Q: What does GFN1-xTB (tight binding) give for tetragonal vanadium nitride [P4/nmm] (remark: doubtful)?
A: The mean atomic volume is 8.3 Å3/atom.
In the lab, VN (Fm-3m) shows a volume of 8.79 Å³/atom (diffraction).

Q: What does PBEsol give for orthorhombic Co₂Ru₂NbTa [Imm2] (uniaxially strained by -1% along [010])?
A: The mean atomic volume is 13.7 Å3/atom.

Q: What does SCAN give for tetragonal Ga₃Zr [I4/mmm]?
A: The mean atomic volume is 17.0 Å3/atom.
In experiments on it, the volume is 17.21 Å³/atom (diffraction).

Q: What does PET-OMat-S (machine-learned potential) give for L12 CuAu₃?
A: The mean atomic volume is 16.5 Å3/atom.
In experiments on it, the volume is 17.07 Å³/atom (diffraction).

Task: estimate the PET-OMat-S (machine-learned potential) result for rhombohedral Mn₄LiO₈ [R3̄m] (uniaxially strained by -1% along [0001]).
Answer: mean atomic volume 11.4 Å3/atom
As measured, unstrained Mn4LiO8 (P213) has a volume of 10.42 Å³/atom (293 K, diffraction).

Task: estimate the PBE+D3(BJ) result for orthorhombic VMoW₂S₈ [Pmm2] (under biaxial strain of +1.5% in the (010) plane).
Answer: mean atomic volume 17.5 Å3/atom

Task: estimate the r²SCAN result for KTi2TaO6 [P4mm] (at 15 GPa) (remark: not the ground state).
Answer: mean atomic volume 11.4 Å3/atom

Q: What does PBE give for orthorhombic SiSnGe₂O₈ [Cmmm]?
A: The mean atomic volume is 10.1 Å3/atom.

Q: What does LDA give for Fe3Co3Si2 [R3m] (+0.5% biaxial strain in the (0001) plane)?
A: The mean atomic volume is 10.4 Å3/atom.

Task: estimate the PBE+U result for monoclinic V₂Sr₃BaO₈ [Cm].
Answer: mean atomic volume 14.2 Å3/atom

Q: What does LDA give for hexagonal Nb₂VN₃ [P6̄m2]?
A: The mean atomic volume is 9.8 Å3/atom.

Task: estimate the MACE-MPA-0 (machine-learned potential) result for cubic AuCa₂N [Fm3̄m] (2.5 GPa).
Answer: mean atomic volume 19.3 Å3/atom
Experiment gives AuCa2N (Cmcm) at ambient pressure a volume of 19.89 Å³/atom (diffraction).